Calculated properties

- tantalum oxide (Ta2O5) [No. 65], (100)-oriented surface, 7.7 Å slab: HSE06@PBE calculated Eg^dir 5.130 eV; vs observed: bulk Ta2O5 (Amm2): band gap = 4.0 eV (powder, diffuse reflectance)
- ordered Mg0.5Zn0.5Te0.25Se0.75 [No. 160]: DFT-PBEsol ρ 4.388 g cm⁻³, mean nearest-neighbour distance 2.518 angstrom, unit-cell edge length a 4.157 angstrom, unit-cell edge length c 41.27 angstrom, average nearest-neighbor distance around Se (CN = 4) 2.525 angstrom, average nearest-neighbor distance around Te (CN = 4) 2.670 angstrom
- Hf2ZrS4Se2 [C2/m]: DFT (LDA) (remark: doubtful) electron band mass 0.46 m_0
- B3N2As(100) surface [No. 44], 4.3 Å slab: DFT (LDA) surface energy 1.40 J/m^2
- ordered Sn0.25Si1.25Ge0.5C [No. 1]: rev-vdW-DF2 density of states within about 0.4 eV of the Fermi energy 0.106 states/eV per atom
- calcium fluoride (CaF2) [No. 62], (001)-oriented surface, 10.4 Å slab: PBE0@PBE VBM depth below vacuum 9.92 eV; vs observed: CaF2 (Fm-3m): ionisation energy = 11.96 eV (printed as work function, counted from valence band top)
- rock-salt CaSe [Fm-3m]: GW (G0W0@PBE) calculated electronic band gap 3.51 eV; vs observed: band gap = 3.85 eV (NaCl structure, 2 K, indirect, X-Gamma)
- ordered Zr0.5Ti0.5O2(001) surface [No. 13], 10.2 Å slab: DFT-HSE06 VBM depth below vacuum 7.10 eV
- Bi3SbAs2Se3Te6, sheet: PET-OMAD-S (machine-learned potential) heat of formation -0.13 eV per atom
- yttrium scandium indium nitride (Y2Sc2InN5) [No. 12], neutral yttrium-on-scandium antisite, 30-atom simulation cell, with respect to the elemental phases: DFT-r2SCAN E_form 0.48 eV
- LaYH6O6 [No. 174]: DFT (LDA) volume per atom 8.7 Å^3/atom
- chalcopyrite ZnGeAs2, copper incorporated on the zinc sublattice, doped with 12.5% copper: DFT-r2SCAN calculated max. energy gap near EF 0.546 eV, calculated electronic gap between occupied and empty levels 0.000 eV; vs observed: undoped ZnGeAs2 (I-42d): band gap = 1.15 eV
- ordered PdGe0.5Si0.5 [No. 26]: DFT-r2SCAN (remark: doubtful: it includes the strain energy of another functional's geometry) heat of formation -0.45 eV per atom
- ordered Ge0.125Sn0.875 [No. 215], neutral native germanium interstitial, 32-atom host supercell: DFT-PBE displacement d_max of the most displaced host atom 0.122 angstrom
- ordered MoS1.5Se0.5 [No. 12]: GLLB-SC reciprocal of the direction-averaged inverse hole effective mass 0.796 m_0
- CsAlSO [No. 74]: MACE-MPA-0 (machine-learned potential) polycrystalline shear modulus in the Voigt-Reuss-Hill approximation 25.98 GPa, polycrystalline Young's modulus (Hill) 65.20 GPa, highest Gamma-point phonon wavenumber of the calculated cell 924.7 cm⁻¹, Poisson's ratio νH in the Hill approximation 0.255, isotropic aggregate VP 4.722 km s⁻¹, transverse wave speed cT in a polycrystalline solid 2.708 km s⁻¹